{"compound": "Sc₄Rh₇Sn₆", "space_group": "Im3̄m, No. 229", "method": "r2SCAN meta-GGA", "states at the Fermi level per eV per atom of its element (Sc 3d)": 0.59, "states at the Fermi level per eV per atom of its element (Rh 4d)": 0.40, "states at the Fermi level per eV per atom of its element (Sn 5s)": 0.028, "states at the Fermi level per eV per atom of its element (Sn 5p)": 0.25}
{"compound": "Rh2GaSi", "space_group": "P4/mmm", "method": "r2SCAN meta-GGA", "mean Bader charge (Rh) [e]": -0.76, "mean Bader charge (Ga) [e]": 0.51, "mean Bader charge (Si) [e]": 1.01}
{"compound": "Na₂Al(CO₃)(PO₄)", "space_group": "P2₁/m, No. 11", "method": "r2SCAN meta-GGA", "hole mass (at 14° from a) [m_e]": 19, "hole mass (along b) [m_e]": 27, "hole mass (at 14° from the normal to the ab plane) [m_e]": 29}
{"compound": "Ni3Pa(BO3)4", "space_group": "C2", "method": "r2SCAN+U", "net moment [μB/atom]": 0.2}
{"compound": "HfTi₂NbC₄", "space_group": "P2/m, No. 10", "method": "r2SCAN meta-GGA", "states at Fermi level with spin-orbit coupling [per eV per atom]": 0.21, "cohesive energy with spin-orbit coupling [eV/atom]": 7.44}
{"compound": "ordered K₀.₅Li₀.₅PO₃", "space_group": "P2₁/c, No. 14", "method": "r2SCAN meta-GGA", "volume [Å³/atom]": 14, "measured": "volume 13.83 Å³/atom (diffraction)"}
{"compound": "Cs₂CuPuI₆", "space_group": "C2/m, No. 12", "method": "HSE06 hybrid DFT", "calculated band gap [eV]": 2.6}
{"compound": "Ba3Pd9Sn2", "space_group": "Immm", "method": "r2SCAN meta-GGA", "reflectance (450 nm) [%]": 48, "reflectance (550 nm) [%]": 49, "reflectance (633 nm) [%]": 52, "reflectance (650 nm) [%]": 52}
{"compound": "LaIrPdGe₂", "space_group": "P4/nmm, No. 129", "method": "r2SCAN meta-GGA", "plasma frequency [eV]": 4.37, "rms Fermi velocity [×10⁵ m/s]": 5.18, "resistivity times mean free path [×10⁻¹⁶ Ω m²]": 13.8, "lowest plasma frequency [eV]": 2.72, "highest plasma frequency [eV]": 5.00, "resistivity times mean free path along best axis [×10⁻¹⁶ Ω m²]": 10.7}
{"compound": "CaMo₃(BO₃)₄", "space_group": "C2, No. 5", "method": "r2SCAN+U", "bulk over shear modulus": 3.01, "longitudinal sound speed [km/s]": 7.49, "transverse sound speed [km/s]": 3.59, "mean sound speed [km/s]": 4.04, "Debye temperature [K]": 542, "minimum lattice thermal conductivity [W/(m K)]": 1.7}
{"compound": "YAg₃", "space_group": "I4/mmm, No. 139", "method": "r2SCAN meta-GGA", "nearest neighbours (Ag–Ag) [Å]": 3.02, "nearest neighbours (Y–Ag) [Å]": 3.02}
{"compound": "Ho₅Si₃B", "space_group": "P6₃/mcm, No. 193", "method": "r2SCAN meta-GGA", "unscreened plasma energy of free electrons [eV]": 2.28, "least unscreened plasma energy over polarisations [eV]": 1.74, "lowest plasmon [eV]": 15.08, "sunlight absorbed by an opaque piece [%]": 49, "daylight through a 10 nm film [%]": 31, "width of hyperbolic range [eV]": 0.00}